Formula	Space group	System	Functional	Result	lab value
CsCl-type SbIn	-	-	PBEsol	mass density 7.580 g/cm³; ⟨d_NN⟩ 3.229 angstrom; a 3.728 angstrom; avg. NN distance at the Sb site (8 neighbors) 3.229 angstrom	SbIn (F-43m): density = 5.775 g/cm³ (298 K)
GaSb	-	biaxially strained by +1.5% in the (110) plane	PBEsol	mass density 5.468 g/cm³; ⟨d_NN⟩ 2.655 angstrom; minimum first-shell coordination distance d_min of Sb 2.655 angstrom; maximum first-shell bond length around antimony 2.672 angstrom	unstrained GaSb (F-43m): density = 5.6 g/cm³
AgCuTi2	P4/mmm	-	PBEsol	mass density 7.387 g/cm³; ⟨d_NN⟩ 2.680 angstrom; a 2.754 angstrom; unit-cell parameter c 7.917 angstrom; avg. NN distance at the Ag site (12 neighbors) 2.854 angstrom	-
ZnBeTe2	P-4m2	-	PBEsol	mass density 5.486 g/cm³; ⟨d_NN⟩ 2.496 angstrom; mean interatomic distance between zinc and its 4 nearest neighbouring atoms 2.605 angstrom; mean interatomic distance between beryllium and its 4 nearest neighbouring atoms 2.460 angstrom	-
InB3P4	P-4m2	-	PBEsol	mass density 3.939 g/cm³; ⟨d_NN⟩ 2.053 angstrom; a 3.357 angstrom; unit-cell parameter c 10.14 angstrom; avg. NN distance at the B site (4 neighbors) 2.001 angstrom	-
rock-salt BaTe	-	[001] axis strained uniaxially by +1.5%	PBEsol	mass density 5.196 g/cm³; ⟨d_NN⟩ 3.466 angstrom; minimum first-shell coordination distance d_min of Ba 3.466 angstrom; maximum first-shell bond length around barium 3.524 angstrom; average transverse strain -0.153 %	unstrained BaTe (Fm-3m): density = 5.13 g/cm³ (298 K)
LuLaS2	P4/mmm	-	PBEsol	mass density 7.190 g/cm³; ⟨d_NN⟩ 2.792 angstrom; mean interatomic distance between lanthanum and its 6 nearest neighbouring atoms 2.795 angstrom; mean interatomic distance between lutetium and its 6 nearest neighbouring atoms 2.795 angstrom	-
W2IrCu	Pmm2	-	r2SCAN	mass density 18.02 g/cm³; ⟨d_NN⟩ 2.692 angstrom; a 2.730 angstrom; unit-cell edge length b 4.386 angstrom; unit-cell parameter c 4.797 angstrom; avg. NN distance at the W site (12 neighbors) 2.732 angstrom	-
chalcopyrite AlAgS2	-	-	PBEsol	mass density 3.995 g/cm³; ⟨d_NN⟩ 2.324 angstrom; a 5.627 angstrom; unit-cell parameter c 10.45 angstrom; avg. NN distance at the S site (4 neighbors) 2.386 angstrom	density = 3.94 g/cm³ (chalcopyrite), a = 5.707, c = 10.28 Å (chalcopyrite, 298 K)
ZrSiC2	R3m	-	r2SCAN	mass density 4.217 g/cm³; ⟨d_NN⟩ 1.806 angstrom; a 3.274 angstrom; unit-cell parameter c 18.24 angstrom; avg. NN distance at the Zr site (3 neighbors) 2.135 angstrom	-
W3Nb	Pm-3m	-	PBEsol	mass density 16.24 g/cm³; ⟨d_NN⟩ 2.856 angstrom; a 4.039 angstrom; avg. NN distance at the W site (12 neighbors) 2.856 angstrom	-
MgSiN2	R-3m	-	PBEsol	mass density 3.959 g/cm³; ⟨d_NN⟩ 1.985 angstrom; a 2.831 angstrom; unit-cell parameter c 14.57 angstrom; avg. NN distance at the Si site (6 neighbors) 1.928 angstrom	a = 2.838, c = 14.558 Å (powder); MgSiN2 (Pna21): density = 3140 kg/m³ (ceramic, 300 K)
cubic Rb2Te	-	-	PBEsol	mass density 3.301 g/cm³; ⟨d_NN⟩ 3.654 angstrom; a 8.438 angstrom; mean interatomic distance between rubidium and its 4 nearest neighbouring atoms 3.654 angstrom	a = 8.49 Å (powder); Rb2Te (phase not stated): density = 3.62 g/cm³ (pycnometric)
face-centered cubic Tc	-	-	PBEsol	mass density 11.59 g/cm³; ⟨d_NN⟩ 2.707 angstrom; a 3.828 angstrom; avg. NN distance at the Tc site (12 neighbors) 2.707 angstrom	Tc (hex, P63/mmc): density = 11.5 g/cm³
GaScYN3	P3m1	-	PBEsol	mass density 5.860 g/cm³; ⟨d_NN⟩ 2.239 angstrom; a 3.233 angstrom; unit-cell parameter c 7.690 angstrom; avg. NN distance at the Ga site (6 neighbors) 2.200 angstrom	-
Be2CaN2	I4/mcm	-	PBEsol	mass density 2.765 g/cm³; ⟨d_NN⟩ 1.813 angstrom; a 5.540 angstrom; unit-cell parameter c 6.741 angstrom; avg. NN distance at the Ca site (16 neighbors) 2.710 angstrom	a = 5.561, c = 6.88 Å (diffraction)
fluorite-type NbH2	Fm-3m	-2.4% uniaxial strain along [001]	PBEsol	mass density 6.891 g/cm³; ⟨d_NN⟩ 1.952 angstrom; minimum first-shell coordination distance d_min of Nb 1.952 angstrom; maximum first-shell bond length around niobium 1.952 angstrom; average transverse strain 0.815 %	-
Ba4TeSe3	Pm-3m	-	PBEsol	mass density 5.134 g/cm³; ⟨d_NN⟩ 3.331 angstrom; a 6.661 angstrom; mean interatomic distance between selenium and its 6 nearest neighbouring atoms 3.331 angstrom; mean interatomic distance between tellurium and its 6 nearest neighbouring atoms 3.331 angstrom	-
antifluorite Rb2S	-	[001] axis strained uniaxially by +2.25%	r2SCAN	mass density 2.842 g/cm³; ⟨d_NN⟩ 3.378 angstrom; minimum first-shell coordination distance d_min of S 3.378 angstrom; maximum first-shell bond length around sulfur 3.378 angstrom; average transverse strain -0.606 %	unstrained Rb2S (Fm-3m): density = 2.91 g/cm³ (293 K)
Hf2InC MAX phase	P63/mmc	-	PBEsol	mass density 11.66 g/cm³; ⟨d_NN⟩ 2.468 angstrom; a 3.289 angstrom; unit-cell parameter c 14.71 angstrom; avg. NN distance at the Hf site (3 neighbors) 2.253 angstrom	density = 11.57 g/cm³ (theoretical density from lattice parameters), a = 3.308 Å (powder, X-ray diffraction)
AuCu3-type YIn3	Pm-3m	+0.5% biaxial strain in the (001) plane	PBEsol	mass density 7.510 g/cm³; ⟨d_NN⟩ 3.231 angstrom; minimum first-shell coordination distance d_min of Y 3.231 angstrom; maximum first-shell bond length around yttrium 3.244 angstrom; strain perpendicular to the (001) plane -0.311 %	-
Ti2RuAl	P4/mmm	-	PBEsol	mass density 6.239 g/cm³; ⟨d_NN⟩ 2.660 angstrom; a 3.113 angstrom; unit-cell parameter c 6.147 angstrom; avg. NN distance at the Al site (8 neighbors) 2.737 angstrom	-
zinc-blende GaP	F-43m	+1.6% biaxial strain in the (001) plane	PBEsol	mass density 4.091 g/cm³; ⟨d_NN⟩ 2.368 angstrom; minimum first-shell coordination distance d_min of Ga 2.368 angstrom; maximum first-shell bond length around gallium 2.368 angstrom; strain perpendicular to the (001) plane -1.454 %	unstrained GaP (cubic -43m, F-43m): density = 4130 kg/m³
InP	-	[110] axis strained uniaxially by -1.2%	PBEsol	mass density 4.804 g/cm³; ⟨d_NN⟩ 2.536 angstrom; minimum first-shell coordination distance d_min of P 2.536 angstrom; maximum first-shell bond length around phosphorus 2.542 angstrom; average transverse strain 0.340 %	unstrained InP (F-43m): density = 4.8 g/cm³ (given as specific gravity)